{"compound": "Ag2CoFeF7", "space_group": "Ima2", "method": "DFT-r2SCAN", "theoretical gap between filled and empty bands at the mesh's k-points, which can be wider than the band gap (0 if under 0.1 eV) [eV]": 0.36}
{"compound": "TiVO₄", "space_group": "I-4m2, #119", "system": "initial structure: F₂₂₂", "method": "DFT-HSE06", "largest spin moment on one atom [μB]": 0.893}
{"compound": "hunchunite (Au₂Pb)", "system": "(001) in-plane biaxial strain of +1.6%, no out-of-plane cell relaxation", "method": "DFT-r2SCAN", "mean distance to the nearest neighbour [Å]": 3.027, "shortest distance from Pb to its first shell of neighbours [Å]": 3.346, "longest distance from Pb to its first shell of neighbours [Å]": 3.522}
{"compound": "CsYCdN₂", "space_group": "P-4m2, #115", "method": "DFT (LDA)", "volume [Å³ per atom]": 23.3}
{"compound": "TiCr3N2", "space_group": "Imm2", "method": "DFT-PBEsol", "volume [Å³ per atom]": 10.0}
{"compound": "15R-SiC", "space_group": "R3m", "system": "-1% biaxial strain in the (0001) plane", "method": "DFT-PBEsol", "mean electron mass [electron masses]": 0.35, "experiment": "unstrained SiC (15R, R3m): electron mass = 1 m_e"}
{"compound": "B-tantalum(V) oxide", "space_group": "C2/c, #15", "system": "under 2 GPa", "method": "DFT-r2SCAN", "lattice constant a [Å]": 12.80, "lattice constant b [Å]": 4.847, "lattice constant c [Å]": 5.517, "density [g/cm³]": 8.847, "mean distance to the nearest neighbour [Å]": 1.895, "shortest distance from Ta to its first shell of neighbours [Å]": 1.843, "experiment": "Ta2O5 (C2/c): a = 12.785, b = 4.854, c = 5.528 Å (X-ray powder diffraction, on the paper's own axes); Ta2O5 (phase not stated) at ambient pressure: density = 8.2 g/cm³ (printed as specific gravity)"}
{"compound": "AlN", "space_group": "P-6m2", "method": "DFT-PBEsol", "energy relative to the wurtzite structure [meV/atom]": 771.5}
{"compound": "HfSiO4", "space_group": "Cmmm", "system": "at 3 GPa", "method": "DFT-PBE", "hole mass (harmonic mean over directions) [m_e]": 1.664}
{"compound": "gallium mononitride (GaN)", "space_group": "P6₃/mmc, #194", "method": "DFT-PBE", "transverse speed of sound in a polycrystal [km/s]": 3.678, "elastic Debye temperature [K]": 536.0, "experiment": "GaN (P63mc): transverse speed of sound = 4.444 km/s (single crystal, average of measured single-crystal elastic constants), Debye temperature = 600 K (298 K)"}
{"compound": "ordered GeS₀.₇₅Se₀.₂₅", "system": "atomically thin sheet", "method": "DFT-HSE06", "ionization potential [eV]": 4.91}
{"compound": "Pb₂CGe", "space_group": "Cm, #8", "method": "PET-MAD-S 1.6 (machine-learned potential)", "bulk modulus [GPa]": 48}
{"compound": "ordered W₀.₅Mo₀.₅N", "space_group": "Imm2, #44", "method": "MS2", "density of states within about 0.2 eV of the Fermi level [states/eV per atom]": 0.418}
{"compound": "AlScTa₂O₈", "space_group": "P2, #3", "method": "DFT-PBEsol", "volume [Å³ per atom]": 10.8}
{"compound": "CaSrTi2O6", "space_group": "P4/mmm", "system": "at 6 GPa", "method": "DFT-r2SCAN", "volume [Å³ per atom]": 11.4}
{"compound": "ordered CdS₀.₅Se₀.₅", "space_group": "P3m1, #156", "method": "DFT-PBEsol", "theoretical band gap [eV]": 0.66}
{"compound": "Ruddlesden-Popper distrontium titanate", "system": "-0.75% isotropic strain within the (100) plane", "method": "rigid-ion Morse (force field)", "energy relative to the unstrained cell [meV/atom]": 1.036, "mean in-plane stress, positive in tension [GPa]": -1.618}
{"compound": "Li₄TaBiNb₂O₁₂", "space_group": "R3, #146", "system": "uniaxial [0001] strain of +3%", "method": "DFT-PBEsol", "volume [Å³ per atom]": 10.9}
{"compound": "ordered Hf₀.₂₅Ti₀.₇₅N", "space_group": "Cmmm, #65", "method": "DFT-r2SCAN", "lattice constant a [Å]": 6.100, "lattice constant b [Å]": 8.631, "lattice constant c [Å]": 3.060, "density [g/cm³]": 7.795, "mean distance to the nearest neighbour [Å]": 2.143, "shortest distance from Ti to its first shell of neighbours [Å]": 2.127}
{"compound": "Hf3N2O3", "space_group": "Cmcm", "system": "+0.75% uniaxial strain along [001]", "method": "MACE-MPA-0 (machine-learned potential)", "volume [Å³ per atom]": 14.2}
{"compound": "Ti3SiO8", "space_group": "C2/m", "method": "DFT-PBEsol", "theoretical band gap [eV]": 1.44}
{"compound": "WCu", "space_group": "P4/mmm, #123", "system": "-2% isotropic strain within the (001) plane", "method": "DFT-PBEsol", "strain normal to the (001) plane [%]": 2.843}
{"compound": "Ga₃B₂As₄Sb", "space_group": "R3m, #160", "method": "DFT (LDA)", "theoretical band gap [eV]": 0.00}
{"compound": "ordered Sn₀.₅Ge₀.₅", "space_group": "Pmm2, #25", "system": "uniaxial [010] strain of -3%", "method": "SevenNet-l3i5 (machine-learned potential)", "volume [Å³ per atom]": 28.9}
{"compound": "InS", "space_group": "P63/mmc", "method": "PET-OMat-S+D3(BJ) (machine-learned potential)", "bulk modulus [GPa]": 31}
{"compound": "matlockite (PbFCl)", "space_group": "P4/nmm", "system": "at 6 GPa", "method": "revPBE", "mean electron mass [electron masses]": 0.39}
{"compound": "MgZnO2", "space_group": "I41/amd", "method": "PBE+D3(BJ)", "volume [Å³ per atom]": 9.6}
{"compound": "SbTaCl8", "space_group": "Cmmm", "method": "PBE+D3(BJ)", "mean electron mass [electron masses]": 0.56}
{"compound": "AlBSb2", "space_group": "R3m", "method": "DFT (LDA)", "volume [Å³ per atom]": 23.2}
{"compound": "Sr2CaWO6", "space_group": "Fm-3m", "system": "at 4 GPa", "method": "DFT-PBEsol", "theoretical smallest direct gap [eV]": 2.958, "experiment": "Sr2CaWO6 (P21/c) at ambient pressure: band gap = 3.6 eV (powder, diffuse reflectance)"}
{"compound": "ZrCl4", "space_group": "P2/c", "method": "DFT-r2SCAN", "remark": "doubtful", "hole mass (harmonic mean over directions) [m_e]": 1.878}
{"compound": "α-quartz silicon(IV) oxide", "space_group": "P3₂21, #154", "system": "uniaxial [0001] strain of -1.2%", "method": "r2SCAN+D3(BJ)", "theoretical band gap [eV]": 6.57, "experiment": "unstrained SiO2 (α-quartz, P3121): band gap = 8.9 eV"}